DFT results

PBEsol gives IrCuAl3 (space group P3m1) a bulk resistivity at room temperature of 7.6 μΩ-cm.
PET-OMAD-S (machine-learned potential) predicts that tetragonal NbTaC₂ (space group P4/mmm) has a Hill shear modulus of 142.4 GPa, a Hill-averaged Young's modulus of 367.1 GPa, an elastic constant C11 of 471.3 GPa, an elastic constant C12 of 264.6 GPa, an elastic constant C13 of 132.9 GPa and an elastic constant C33 of 602.9 GPa.
PBE predicts that tetragonal NiCoSi₄ (space group P4/mmm) has a mean atomic volume of 13.0 A^3/atom.
MACE-MPA-0 (machine-learned potential) predicts that Hf2RuC (space group P63/mmc) has a ΔH_f of -0.64 eV atom⁻¹.
When AlLaO3 (R-3c) is measured, the thermal conductivity is 0.32 W/(cm K), or 32 W/(m K) (single crystal, substrate at superconducting YBCO bolometer operating temperature) and the thermal conductivity is 9 W/(m K) (295 K). PET-MAD-S 1.6 (machine-learned potential) predicts that rhombohedral AlLaO₃ has a κ_l,avg (300 K) of 10.64 W/m·K, a lattice thermal conductivity perpendicular to the c axis at 300 K of 10.15 W/m·K, a lattice contribution to the c-axis thermal conductivity at 300 K of 11.62 W/m·K and an average κ_L at 300 K (isotopically pure) of 10.65 W/m·K.
PBEsol predicts that ZnSiN2 (space group P3m1) (remark: doubtful) has a static dielectric constant ε_0 of 10.5.
PBEsol gives HfFeSi (space group Pnma) (remark: without LO-TO splitting) a highest Γ-point phonon frequency of 431 cm⁻¹.
PET-OMat-S (machine-learned potential) gives cubic K₂S (space group Fm-3m) a κ_l,avg (300 K) of 3.039 W/m·K and an average κ_L at 300 K (isotopically pure) of 3.059 W/m·K.
PBEsol predicts that tetragonal TiZrMo₂N₄ (space group P4mm) (remark: without LO-TO splitting) has a highest Γ-point phonon frequency of 625 cm⁻¹.
PW91 gives tetragonal Zr₂TiN₃ (space group I4/mmm) a calculated band gap of 0.00 eV.
PBEsol predicts that tetragonal AlCuAgTi (space group P4mm) has a lowest optical phonon frequency at Γ (imaginary shown as negative) of 118.8 cm⁻¹, a basal-plane ρ_e-ph at 300 K of 16.75 μΩ-cm, a phonon-limited resistivity along the c axis at 300 K of 25.57 μΩ-cm and an electron mean free path λ (300 K) of 6.099 nm.
In the lab, CdS (P63mc) at ambient pressure shows an electron mass of 0.21 m_e (average weighted mass). PBEsol predicts that zinc-blende CdS (space group F-43m) (at 4 GPa) has an effective mass of electrons of 0.12 m_0.